Relaxed structures from a DFT study of Pd on In's site in InN (P63mc)

They can include metastable forms and reference structures, such as a clean host or a free molecule. Learned potentials proposed many of the starting structures, and made any amorphous part.

A periodic cell (In35N36Pd, charge +1, net moment 2 μB), relaxed in DD-RSH-CAM with forces of up to 0.28 eV/Å left:
72
Lattice="10.6423 0 0 5.3212 9.2165 0 0 0 11.4437" pbc="T T T"
In 8.841 5.117 -0.001
In 12.45 5.109 0.002
N 10.659 2.09 1.996
N 3.562 2.059 2.146
N 7.09 2.06 2.141
N 7.096 8.189 2.144
N 14.193 8.195 2.142
N 5.32 5.123 2.152
N 8.856 5.128 2.157
N 12.431 5.13 2.158
N 10.643 8.196 2.153
In 1.801 1.019 2.789
In 5.324 1.025 2.846
In 8.852 1.025 2.79
In 10.643 4.138 2.816
In 5.323 7.17 2.842
In 8.87 7.175 2.848
In 12.416 7.178 2.847
In 3.555 4.1 2.858
In 7.087 4.102 2.856
N 1.769 1.034 4.959
N 5.325 1.028 5.014
N 8.886 1.036 4.963
N 3.549 4.1 5.026
N 7.101 4.103 5.024
N 10.647 4.095 4.986
N 5.328 7.174 5.009
N 8.872 7.173 5.019
N 12.423 7.173 5.017
In 3.545 2.048 5.694
In 7.104 2.051 5.69
In 10.651 2.052 5.683
In 5.324 5.127 5.705
In 8.877 5.123 5.705
In 12.416 5.123 5.706
In 7.097 8.204 5.692
In 10.647 8.198 5.705
In 14.198 8.201 5.687
N 3.531 2.035 7.873
N 7.095 2.036 7.869
N 10.637 2.035 7.851
N 5.316 5.112 7.873
N 8.881 5.102 7.892
N 12.393 5.1 7.893
N 7.092 8.194 7.871
N 10.639 8.186 7.875
N 14.184 8.188 7.865
In 8.87 1.017 8.544
In 1.756 1.021 8.563
In 5.314 1.017 8.555
In 3.544 4.086 8.556
In 7.088 4.087 8.556
In 10.637 4.054 8.578
In 5.318 7.161 8.55
In 8.867 7.163 8.557
In 12.408 7.16 8.555
N 5.318 1.026 10.733
N 8.891 1.039 10.744
N 3.558 4.097 10.727
N 7.09 4.097 10.726
N 5.323 7.165 10.721
N 8.877 7.159 10.73
N 12.414 7.155 10.732
N 1.736 1.042 10.774
N 10.643 4.011 10.83
In 3.545 2.067 11.429
In 7.091 2.066 11.422
Pd 10.622 2.061 11.431
In 5.324 5.126 11.425
In 7.088 8.173 11.426
In 10.643 8.192 11.428
In 14.202 8.173 11.422

A periodic cell (In35N36Pd, charge +1, net moment 4 μB), relaxed in HSE06:
72
Lattice="10.6423 0 0 5.3212 9.2165 0 0 0 11.4437" pbc="T T T"
N 10.643 2.043 2.13
N 3.553 2.048 2.159
N 7.092 2.049 2.158
N 5.324 5.119 2.16
N 8.869 5.121 2.162
N 12.421 5.118 2.158
N 7.099 8.186 2.156
N 10.646 8.189 2.157
N 14.192 8.184 2.158
In 1.774 1.021 2.819
In 5.32 1.019 2.844
In 8.866 1.02 2.821
In 3.549 4.093 2.848
In 7.097 4.095 2.849
In 10.642 4.09 2.82
In 5.324 7.165 2.847
In 8.869 7.164 2.845
In 12.416 7.163 2.845
N 1.782 1.026 4.997
N 5.329 1.027 5.016
N 8.875 1.026 4.998
N 3.556 4.099 5.018
N 7.104 4.1 5.021
N 10.65 4.099 4.999
N 5.33 7.172 5.018
N 8.877 7.171 5.017
N 12.424 7.17 5.017
In 3.555 2.053 5.71
In 7.109 2.051 5.711
In 10.653 2.053 5.693
In 5.332 5.127 5.714
In 8.885 5.123 5.712
In 12.424 5.124 5.711
In 7.106 8.203 5.71
In 10.655 8.198 5.714
In 14.201 8.201 5.711
N 3.548 2.046 7.877
N 7.103 2.046 7.879
N 10.646 2.046 7.852
N 5.326 5.12 7.877
N 8.878 5.117 7.88
N 12.416 5.117 7.877
N 7.1 8.197 7.878
N 10.647 8.192 7.879
N 14.193 8.196 7.878
In 1.762 1.031 8.576
In 5.322 1.024 8.574
In 8.884 1.029 8.576
In 3.548 4.095 8.572
In 7.098 4.095 8.571
In 10.646 4.077 8.578
In 5.322 7.168 8.572
In 8.87 7.165 8.575
In 12.419 7.164 8.575
N 1.768 1.04 10.746
N 5.328 1.033 10.744
N 8.885 1.033 10.749
N 3.562 4.103 10.738
N 7.101 4.102 10.738
N 10.655 4.083 10.746
N 5.331 7.171 10.737
N 8.877 7.171 10.742
N 12.428 7.167 10.744
Pd 10.649 2.048 11.42
In 3.547 2.063 11.432
In 7.109 2.063 11.432
In 5.332 5.125 11.43
In 8.875 5.113 11.427
In 12.428 5.11 11.431
In 7.096 8.199 11.43
In 10.651 8.195 11.427
In 14.209 8.197 11.432

A periodic cell (In35N36Pd, charge +1, net moment 2 μB), relaxed in HSE06 with forces of up to 0.13 eV/Å left:
72
Lattice="10.6423 0 0 5.3212 9.2165 0 0 0 11.4437" pbc="T T T"
In 7.117 2.087 0.006
In 8.856 5.131 0
In 7.091 8.17 -0.001
In 10.652 8.196 0
In 14.233 8.178 0.006
N 3.546 2.044 2.149
N 10.636 2.049 2.084
N 7.097 2.051 2.155
N 5.318 5.113 2.162
N 8.86 5.127 2.155
N 12.419 5.121 2.151
N 7.095 8.181 2.155
N 10.647 8.193 2.162
N 14.197 8.188 2.156
In 1.78 1.009 2.822
In 8.857 1.013 2.838
In 10.635 4.112 2.823
In 5.322 1.022 2.853
In 3.544 4.092 2.857
In 7.094 4.098 2.862
In 5.324 7.16 2.862
In 8.874 7.171 2.858
In 12.418 7.168 2.855
N 1.78 1.026 4.989
N 5.331 1.03 5.022
N 8.877 1.026 5.002
N 3.553 4.097 5.023
N 7.103 4.098 5.028
N 10.649 4.102 4.991
N 5.329 7.17 5.027
N 8.878 7.174 5.024
N 12.428 7.173 5.023
In 3.551 2.049 5.702
In 7.106 2.051 5.711
In 10.652 2.055 5.67
In 5.327 5.121 5.712
In 8.878 5.125 5.705
In 12.421 5.123 5.704
In 7.103 8.197 5.704
In 10.652 8.198 5.711
In 14.2 8.197 5.71
N 10.653 2.052 7.84
N 3.546 2.039 7.885
N 7.112 2.04 7.897
N 5.321 5.113 7.883
N 8.875 5.117 7.884
N 12.413 5.119 7.884
N 7.098 8.192 7.881
N 10.648 8.192 7.884
N 14.197 8.201 7.894
In 1.762 1.026 8.54
In 8.906 1.038 8.537
In 10.644 4.082 8.548
In 5.328 1.021 8.561
In 3.547 4.092 8.562
In 7.099 4.098 8.564
In 5.327 7.161 8.563
In 8.875 7.169 8.565
In 12.42 7.17 8.563
N 1.695 1.035 10.743
N 5.342 1.036 10.747
N 10.625 4.042 10.745
N 3.545 4.092 10.736
N 7.102 4.104 10.737
N 5.333 7.157 10.737
N 8.882 7.178 10.741
N 12.437 7.181 10.746
N 9.004 1.087 10.773
Pd 10.642 2.039 11.405
In 3.543 2.065 11.44
In 5.321 5.113 11.44
In 12.432 5.114 11.441

A periodic cell (In35N36Pd, charge +3), relaxed in r2SCAN with forces of up to 1.65 eV/Å left:
72
Lattice="10.6423 0 0 5.3212 9.2165 0 0 0 11.4437" pbc="T T T"
In 3.548 2.096 0.017
In 8.836 5.131 0.001
In 10.629 8.193 0.011
In 6.89 2.198 0.105
In 7.099 7.936 0.075
In 14.205 7.944 0.105
Pd 10.491 2.489 0.376
N 3.482 2.047 2.146
N 5.279 5.116 2.148
N 7.036 2.05 2.198
N 8.815 5.149 2.158
N 12.39 5.154 2.151
N 7.054 8.204 2.178
N 10.606 8.199 2.159
N 14.161 8.21 2.19
N 10.561 2.079 2.406
In 1.724 1.03 2.874
In 5.245 1.007 2.87
In 8.797 1.025 2.921
In 3.494 4.112 2.855
In 7.062 4.131 2.878
In 10.607 4.185 2.891
In 5.295 7.151 2.881
In 8.846 7.181 2.875
In 12.36 7.178 2.876
N 5.288 1.026 5.02
N 3.511 4.11 5.013
N 7.062 4.112 5.029
N 10.615 4.162 5.039
N 5.29 7.155 5.024
N 8.855 7.174 5.023
N 12.383 7.182 5.027
N 1.766 1.014 5.058
N 8.817 1.022 5.118
In 10.629 2.104 5.578
In 3.539 2.076 5.685
In 7.027 2.079 5.693
In 5.282 5.114 5.718
In 8.833 5.138 5.721
In 12.394 5.143 5.726
In 7.071 8.161 5.674
In 10.614 8.2 5.722
In 14.162 8.158 5.689
N 10.651 2.088 7.8
N 3.552 2.06 7.88
N 7.06 2.058 7.91
N 5.281 5.105 7.885
N 8.829 5.114 7.878
N 12.386 5.132 7.889
N 7.07 8.142 7.855
N 10.619 8.196 7.89
N 14.175 8.171 7.901
In 1.771 0.994 8.232
In 8.88 1.037 8.153
In 10.608 4.107 8.549
In 5.304 7.145 8.549
In 5.3 1.011 8.57
In 3.5 4.105 8.558
In 7.064 4.114 8.554
In 8.857 7.153 8.552
In 12.381 7.17 8.567
N 1.719 0.886 10.646
N 5.301 1.028 10.746
N 3.481 4.084 10.726
N 7.065 4.115 10.723
N 10.588 4.217 10.685
N 5.31 7.115 10.723
N 8.88 7.173 10.716
N 12.415 7.214 10.736
N 11.174 1.099 10.819
In 5.257 5.07 11.439
In 12.362 5.114 11.442

A periodic cell (In35N36Pd, charge +1, net moment 4 μB), relaxed in DD-RSH-CAM with forces of up to 0.12 eV/Å left:
72
Lattice="10.6423 0 0 5.3212 9.2165 0 0 0 11.4437" pbc="T T T"
N 10.643 2.043 2.133
N 3.552 2.048 2.159
N 7.091 2.049 2.159
N 5.322 5.119 2.159
N 8.869 5.121 2.158
N 12.418 5.119 2.155
N 7.098 8.185 2.154
N 10.645 8.188 2.159
N 14.191 8.182 2.158
In 1.773 1.018 2.816
In 5.322 1.021 2.845
In 8.865 1.02 2.822
In 3.548 4.093 2.848
In 7.096 4.093 2.848
In 10.644 4.089 2.826
In 5.324 7.165 2.842
In 8.868 7.166 2.842
In 12.417 7.164 2.849
N 1.78 1.027 4.998
N 5.327 1.028 5.019
N 8.874 1.027 5.001
N 3.552 4.101 5.023
N 7.101 4.1 5.021
N 10.649 4.099 5.009
N 5.329 7.174 5.016
N 8.875 7.172 5.017
N 12.424 7.17 5.028
In 3.552 2.051 5.705
In 7.108 2.051 5.709
In 10.649 2.054 5.69
In 5.331 5.129 5.707
In 8.884 5.122 5.707
In 12.419 5.124 5.708
In 7.105 8.202 5.708
In 10.655 8.197 5.709
In 14.198 8.203 5.705
N 3.548 2.049 7.875
N 7.102 2.046 7.878
N 10.645 2.05 7.854
N 5.324 5.12 7.874
N 8.879 5.116 7.879
N 12.415 5.118 7.874
N 7.1 8.198 7.876
N 10.648 8.192 7.879
N 14.191 8.196 7.876
In 1.76 1.033 8.577
In 5.321 1.024 8.575
In 8.883 1.03 8.575
In 3.542 4.098 8.572
In 7.097 4.095 8.571
In 10.652 4.081 8.581
In 5.32 7.168 8.57
In 8.869 7.165 8.576
In 12.419 7.159 8.576
N 1.769 1.039 10.745
N 5.328 1.033 10.743
N 8.885 1.034 10.747
N 3.565 4.103 10.735
N 7.102 4.102 10.735
N 5.332 7.17 10.734
N 8.877 7.169 10.741
N 12.429 7.171 10.746
N 10.653 4.08 10.752
Pd 10.65 2.044 11.425
In 3.548 2.063 11.432
In 7.109 2.062 11.435
In 5.333 5.124 11.429
In 8.877 5.111 11.431
In 12.434 5.112 11.429
In 7.097 8.199 11.429
In 10.653 8.196 11.428
In 14.21 8.199 11.432

A periodic cell (In35N36Pd, charge +1, net moment 2 μB), relaxed in DD-RSH-CAM with forces of up to 0.22 eV/Å left:
72
Lattice="10.6423 0 0 5.3212 9.2165 0 0 0 11.4437" pbc="T T T"
In 7.111 2.092 0.009
In 8.856 5.131 -0.001
In 7.091 8.173 -0.001
In 10.651 8.197 -0.001
In 14.234 8.174 0.008
N 3.546 2.045 2.149
N 10.629 2.045 2.088
N 7.094 2.052 2.156
N 5.318 5.114 2.163
N 8.86 5.126 2.156
N 12.418 5.12 2.15
N 7.095 8.181 2.156
N 10.646 8.192 2.162
N 14.195 8.186 2.158
In 1.779 1.01 2.821
In 8.852 1.012 2.839
In 10.634 4.111 2.82
In 5.32 1.022 2.853
In 3.544 4.092 2.857
In 7.093 4.099 2.863
In 5.324 7.16 2.863
In 8.873 7.171 2.858
In 12.416 7.166 2.854
N 1.78 1.026 4.989
N 5.331 1.03 5.022
N 8.876 1.026 5.003
N 3.554 4.098 5.022
N 7.104 4.099 5.029
N 10.649 4.102 4.989
N 5.329 7.17 5.028
N 8.879 7.174 5.025
N 12.428 7.174 5.022
In 3.551 2.05 5.702
In 7.106 2.052 5.71
In 10.652 2.054 5.669
In 5.327 5.121 5.712
In 8.878 5.125 5.705
In 12.421 5.122 5.701
In 7.103 8.197 5.703
In 10.651 8.198 5.71
In 14.2 8.197 5.71
N 10.652 2.051 7.839
N 3.546 2.039 7.884
N 7.111 2.041 7.897
N 5.321 5.113 7.884
N 8.875 5.117 7.884
N 12.413 5.118 7.883
N 7.098 8.192 7.882
N 10.648 8.192 7.884
N 14.196 8.2 7.894
In 1.763 1.027 8.539
In 8.906 1.038 8.534
In 10.643 4.081 8.544
In 5.327 1.021 8.559
In 3.547 4.092 8.561
In 7.098 4.098 8.563
In 5.327 7.162 8.562
In 8.875 7.169 8.564
In 12.42 7.17 8.561
N 1.699 1.035 10.742
N 5.343 1.036 10.746
N 10.625 4.046 10.742
N 3.548 4.093 10.736
N 7.101 4.106 10.737
N 5.334 7.159 10.738
N 8.882 7.179 10.742
N 12.437 7.181 10.746
N 8.994 1.084 10.773
Pd 10.642 2.041 11.408
In 3.542 2.066 11.439
In 5.322 5.115 11.44
In 12.432 5.113 11.439

A periodic cell (In35N36Pd, charge +1, atomic moments summing to 1.6 μB), relaxed in r2SCAN with forces of up to 0.23 eV/Å left:
72
Lattice="10.6423 0 0 5.3212 9.2165 0 0 0 11.4437" pbc="T T T"
In 7.112 2.083 0.001
In 8.854 5.13 0
In 12.422 5.113 -0.001
In 14.224 8.18 0.001
N 10.633 2.047 2.09
N 3.537 2.033 2.152
N 7.09 2.044 2.154
N 5.305 5.104 2.159
N 8.852 5.118 2.16
N 12.408 5.112 2.154
N 7.087 8.171 2.158
N 10.639 8.185 2.16
N 14.189 8.182 2.155
In 1.765 1.001 2.825
In 8.856 1.011 2.839
In 10.625 4.098 2.833
In 5.316 1.014 2.853
In 3.533 4.08 2.855
In 7.081 4.09 2.859
In 5.313 7.151 2.859
In 8.866 7.162 2.859
In 12.41 7.16 2.853
N 1.772 1.02 4.994
N 5.324 1.027 5.023
N 8.871 1.024 5.005
N 3.543 4.092 5.022
N 7.096 4.096 5.027
N 10.64 4.096 5.002
N 5.322 7.166 5.025
N 8.871 7.169 5.025
N 12.421 7.168 5.023
In 3.544 2.045 5.705
In 7.101 2.049 5.711
In 10.647 2.049 5.685
In 5.318 5.117 5.71
In 8.87 5.121 5.711
In 12.413 5.119 5.707
In 7.096 8.191 5.706
In 10.645 8.194 5.71
In 14.193 8.195 5.709
N 3.537 2.032 7.885
N 7.104 2.035 7.895
N 10.647 2.042 7.851
N 5.311 5.105 7.88
N 8.868 5.109 7.888
N 12.404 5.111 7.887
N 7.09 8.182 7.881
N 10.641 8.186 7.883
N 14.188 8.193 7.891
In 8.895 1.029 8.548
In 1.757 1.014 8.559
In 5.321 1.016 8.561
In 3.537 4.085 8.564
In 7.088 4.092 8.564
In 10.636 4.074 8.564
In 5.318 7.153 8.562
In 8.868 7.161 8.566
In 12.412 7.163 8.564
N 1.705 1.017 10.748
N 5.335 1.036 10.745
N 3.535 4.086 10.736
N 7.094 4.105 10.736
N 5.326 7.153 10.734
N 8.881 7.176 10.739
N 12.429 7.175 10.744
N 8.974 1.077 10.769
N 10.616 4.044 10.756
Pd 10.629 2.048 11.408
In 3.532 2.055 11.44
In 5.312 5.11 11.437
In 7.088 8.169 11.44
In 10.648 8.197 11.441
